Task: estimate the HSE06 result for Zr replacing Ag (Zr_Ag) in orthorhombic AgCu2PS4 (space group Pmn2_1, No. 31) (1 of 4 replaced).
Answer: computed widest gap near the Fermi level 0.826 eV, computed gap between filled and empty levels 0.746 eV, net spin moment of the cell 1 μB and largest spin moment on one atom 0.315 μB

Q: What does r2SCAN give for MnFeZnAl (space group Pmmm)?
A: The bulk modulus is 115 GPa.

Task: estimate the rSCAN result for a neutral Se vacancy (site 4 of 4) in MgPbSn4Se6 (space group P2/m) (24-atom cell, from the pure elements).
Answer: formation energy 2.1 eV

Task: estimate the r2SCAN result for orthorhombic Cd4LaLi (space group Pmma, No. 51).
Answer: density of states within about 0.4 eV of the Fermi level 0.514 states/eV per atom

Task: estimate the HSEsol result for a (010)-oriented monoclinic Mg6InGa5 surface (space group C2/m, No. 12) (12.9 Å thick film) (remark: doubtful).
Answer: density of states within about 0.2 eV of the Fermi level 0.333 states/eV per atom

Q: What does N12 give for a (100)-oriented perovskite calcium tin oxide surface (8.5 Å thick film)?
A: The electron affinity is 4.3 eV.

In experiments on ScCuS2 (P3m1), a = 3.729, c = 6.099 Å (trigonal).
Task: estimate the HSE06 result for ScCuS2 (space group P3m1).
Answer: lattice constant a 3.741 Å, lattice constant c 6.074 Å, density 3.893 g/cm³, mean distance to the nearest neighbour 2.361 Å and mean distance from S to its 3 nearest neighbours 2.402 Å

Q: What does r2SCANh give for AlIn2Ga3PAs5 (space group R3) (remark: doubtful: it includes the strain energy of another functional's geometry)?
A: The energy of mixing from In3Ga3PAs5 and Al3Ga3PAs5 in the R3 structure is -0.662 meV/atom.

Task: estimate the PBEsol result for tetragonal MnPd6Sb (space group P4/mmm, No. 123).
Answer: magnetic moment 0.6 μB/atom

Q: What does BEEF-vdW give for a (001)-oriented orthorhombic Mg5In6Al surface (space group Immm, No. 71) (6.8 Å thick film)?
A: The density of states within about 0.2 eV of the Fermi level is 0.587 states/eV per atom.

Q: What does HSE12s give for the (100) facet of tetragonal Ti3Al (trititanium aluminide) (space group I4/mmm, No. 139) (3.9 Å thick film) (remark: doubtful: it includes the strain energy of another functional's geometry)?
A: The surface energy is 1.9 J/m2.

Experimentally, Al0.8In0.2N (alloy, P63mc) has a band gap of 4.44 eV (film, in the basal plane, 300 K, spectroscopic ellipsometry).
Task: estimate the HSE06 result for a (100)-oriented tetragonal InAl4N5 surface (space group I-4, No. 82) (14.2 Å thick film).
Answer: computed band gap 2.0 eV